Computed values

fcc titanium, +1.5% biaxial strain in the (110) plane; DFT (PBE); calculated band gap 0.00 eV [experiment: unstrained Ti (hexagonal): band gap = 0 eV (a metal, no gap)]
trigonal ordered MoS0.5Se1.5 [P3m1], +3% biaxial strain in the (0001) plane; GLLB-SC; calculated band gap 0.55 eV
rhombohedral GeBi2Te4 [R-3m], -2% biaxial strain in the (0001) plane; rVV10; calculated band gap 0.61 eV [experiment: unstrained GeBi2Te4 (R-3m): band gap = 0.2 eV]
rock-salt barium monoselenide, +1.5% biaxial strain in the (001) plane, other dimensions held; GW (G0W0 from PBE); calculated band gap 3.07 eV [experiment: unstrained BaSe (Fm-3m): band gap = 3.6 eV]
tetragonal ZnPtTaSc [P4mm]; DFT (PBEsol); calculated band gap 0.00 eV
rhombohedral sodium metaniobate (NaNbO3) [R3m], +3.6% biaxial strain in the (11-20) plane; HSE06@PBE; calculated band gap 4.32 eV [experiment: unstrained NaNbO3 (Pbcm): band gap = 3.78 eV (295 K, spectroscopic ellipsometry)]
orthorhombic GeTiO3 [Amm2]; GW (G0W0 from PBE); calculated band gap 3.72 eV
cubic AlCoMnTa [F-43m], +0.75% uniaxial strain along [110]; DFT (PBE) (remark: doubtful: the gap is so narrow that the bands may be crossed or inverted); calculated band gap 0.11 eV
orthorhombic NiPdSi2 [Pmn21], +1% biaxial strain in the (100) plane, other dimensions held; DFT (PBE); calculated band gap 0.00 eV
orthorhombic Ni2CoFe [Cmmm], on the lattice of FeCoPt2; PW91; calculated band gap 0.00 eV
trigonal PbSiCSn [P3m1], at 4 GPa; r2SCAN meta-GGA; calculated band gap 0.00 eV
orthorhombic Zr2HfBa3O9 [Cmmm], +1% biaxial strain in the (001) plane; DFT (PBE); calculated band gap 3.15 eV
CdSnTe2, two-dimensional crystal; vdW-DF-cx; calculated band gap 1.08 eV
trigonal ordered NaGa0.5Al0.5O2 [P-3m1]; r2SCAN meta-GGA; calculated band gap 1.92 eV
rhombohedral KO3Br [R3m]; HSE06@PBE; calculated band gap 5.25 eV
TaMo3S8 [P-6m2], -1.5% biaxial strain in the (0001) plane, other dimensions held; PBE+D3(BJ); calculated band gap 0.00 eV
hexagonal Nb5TaN6 [P-62m], -1.6% biaxial strain in the (0001) plane; DFT-LDA; calculated band gap 0.00 eV
trigonal ordered W0.5Mo0.5Se1.5Te0.5 [P3m1]; DFT (PBE); calculated band gap 0.72 eV
MgSr2TeO6 [P4/mmm], P4/mmm order with 33% unlike pairs; optB88-vdW; calculated band gap 0.00 eV
HfPtS4 [P2/m]; PBE0@PBE; calculated band gap 1.83 eV
gallium(III) antimonide (GaSb), +1.5% uniaxial strain along [111]; DFT (PBE); calculated band gap 0.18 eV [experiment: unstrained GaSb (F-43m): band gap = 0.67 eV (direct)]
monoclinic ordered K3Ta0.5Nb0.5O8 [C2]; HSE06@PBE; calculated band gap 5.20 eV
TaNb5P6 [R32], at 3 GPa; r2SCAN meta-GGA; calculated band gap 0.00 eV
ilmenite-type lithium metaniobate [R-3]; HSE06@PBE; calculated band gap 5.88 eV [experiment: LiNbO3 (R3c): optical gap = 3.8 eV (single crystal, onset of fundamental absorption, approximate)]
trigonal ordered Ga0.5Al0.5N [P3m1], -1% uniaxial strain along [1-100]; HSE06@PBE; calculated band gap 3.85 eV
monoclinic GePSe3 [C2/m]; HSE06@PBE; calculated band gap 1.24 eV
rhombohedral ordered In0.5Ga0.5As0.5Sb0.5 [R3m]; optB88-vdW; calculated band gap 0.00 eV
trigonal In3PAs2 [P3m1]; HSE06 hybrid DFT; calculated band gap 0.20 eV [experiment: In3PAs2 (alloy, F-43m): band gap = 0.7 eV (0 K, transmission edge and photoluminescence)]
HfN [F-43m]; DFT (PBE); calculated band gap 0.00 eV [experiment: HfN (Fm-3m): band gap = 0 eV (a metal, no gap)]
hexagonal tungsten silicide, -3% biaxial strain in the (0001) plane; r2SCAN meta-GGA; calculated band gap 0.38 eV [experiment: WSi2 (hexagonal, P6222): band gap = 0.4 eV (film, thermal gap from intrinsic region above 800 K, metastable phase, sheet resistivity vs temperature)]
hexagonal WSeTe [P-6m2]; PBE0@PBE; calculated band gap 1.77 eV
orthorhombic ordered In0.25Sc0.75N [Pmm2], +3% biaxial strain in the (001) plane; DFT (PBE); calculated band gap 1.30 eV